Computed values

In₂AlGa₂As₅ (P1) was studied in HSE06@PBE, where its calculated energy band gap equals 1.11 eV.
Sr2TiSnO6 (I4/m) was studied in LDA, where its calculated energy band gap equals 3.01 eV.
Al₁₀As₂Sb₃P₅ (Pm) was studied in AM05, where its calculated energy band gap equals 0.62 eV.
A (0001) slab of yttrium(III) oxide (Y₂O₃) (R3̄c) (12.5 Å thick layer) was studied in PBEsol, where its calculated energy band gap equals 2.35 eV. In experiments on bulk Y2O3 (cubic, Ia-3), the band gap is 5.6 eV.
Al₆As₂PSb₃ (Pmm2) was studied in HSE06, where its calculated energy band gap equals 1.16 eV.
NaLiPNbS₆ (R3) was studied in PBE, where its calculated energy band gap equals 0.71 eV.
Within HSE06, a nanosheet of SnBiSbTe₄ (R3m) (1-layer) is found to have a calculated energy band gap of 0.91 eV.
The (11-20) surface of HfSiC2 (R3m) (9.9 Å film) was studied in PBEsol, where its calculated energy band gap equals 0.77 eV.
A (100) slab of yttrium tantalate (YTaO₄) (P2₁) (15.3 Å thick layer) was studied in HSE06@PBE, where its calculated energy band gap equals 4.76 eV. Experimentally, bulk YTaO4 (phase not stated) has an optical gap of 5.0 eV (luminescence excitation spectrum).
Within LDA, a (010) slab of TiIrSi₂ (P2₁/m) (8.0 Å thick layer) is found to have a calculated energy band gap of 0.00 eV.
Within PBE, a (100) slab of MoPt2-type VNi₂ (6.2 Å thick layer) is found to have a calculated energy band gap of 0.00 eV.
A (112̄0) slab of Ge₃C (P6̄m2) (9.0 Å thick layer) was studied in LDA, where its calculated energy band gap equals 0.00 eV.
Within HSE06+D3(BJ)-ATM, BiSbSe₂S (R3m) is found to have a calculated energy band gap of 0.69 eV.
Within PBE+D2, inverse perovskite Ca₃SnO is found to have a calculated energy band gap of 0.00 eV.
tin(II) fluoride (SnF₂) (Fm3̄m) was studied in PBEsol, where its calculated energy band gap equals 3.15 eV.
Within HSE06@PBE, a (0001) slab of beta-silicon nitride (4.4 Å thick layer) is found to have a calculated energy band gap of 2.61 eV. As measured, bulk Si3N4 (amorphous) has a band gap of 5.0 eV (298 K).
Within HSE03, RbNaTiO3 (C2/c) is found to have a calculated energy band gap of 5.03 eV.
A (112̄0) slab of Ca₂PI (R3̄m) (17.2 Å thick layer) was studied in LDA, where its calculated energy band gap equals 1.34 eV.
A nanosheet of 3R-molybdenum(IV) sulfide (R3m) (1-layer) was studied in HSE06@PBE, where its calculated energy band gap equals 2.30 eV.
A nanosheet of 3R-tungsten disulphide (3-layer stack) was studied in HSE06@PBE, where its calculated energy band gap equals 1.75 eV. In the lab, WS2 (R3m) shows an optical gap of 2.0 eV (nanostructure, 1 layer, 295 K, photoluminescence).
Within HSE06@PBE, a nanosheet of ordered WS₁.₅Se₀.₅ (Pm) (2-layer stack) is found to have a calculated energy band gap of 1.71 eV.
A (001) film of CaSi (about 10 Å thick, with Sc for the outermost Ca) was studied in r2SCAN, where its calculated energy band gap equals 0.00 eV.
Within HSE06@PBE, ordered RbBr₀.₅I₀.₅ (P4/mmm) is found to have a calculated energy band gap of 4.99 eV.
A (010) slab of In₂GaAs₂Sb (Imm2) (6.5 Å thick layer) was studied in HSE03, where its calculated energy band gap equals 0.70 eV.
Nb2Mo3 (C2/m) was studied in PBEsol, where its calculated energy band gap equals 0.00 eV.
Within PBE, a (112̄0) slab of MnCu (R3̄m) (9.0 Å thick layer) (remark: not the ground state) is found to have a calculated energy band gap of 0.00 eV.
Within HSE06, a (100) slab of titanium orthosilicate (TiSiO₄) (Cmmm) (12.6 Å thick layer) is found to have a calculated energy band gap of 2.87 eV.
Within r2SCAN, Pb4TeSe3 (C2/m) is found to have a calculated energy band gap of 0.78 eV.
Within optB88-vdW, a sheet of MnBi2Te4 (R-3m) (1 layer) is found to have a calculated energy band gap of 0.86 eV. As measured, MnBi2Te4 (R-3m) has a band gap of 0.06 eV (film, 2 layers, 7 eV laser ARPES).
Within HSE06, a film with its surfaces parallel to the (110) planes of aluminum nitride (AlN) (roughly 11 angstroms thick) is found to have a calculated energy band gap of 3.85 eV.
Within LDA, Zr₂IrAuSn₂ (R3m) is found to have a calculated energy band gap of 1.21 eV.
A (001) slab of rutile hafnium dioxide (8.1 Å thick layer) was studied in HSE06@PBE, where its calculated energy band gap equals 4.77 eV. Experimentally, bulk HfO2 (monoclinic, P21/c) has a band gap of 6.0 eV (approximate).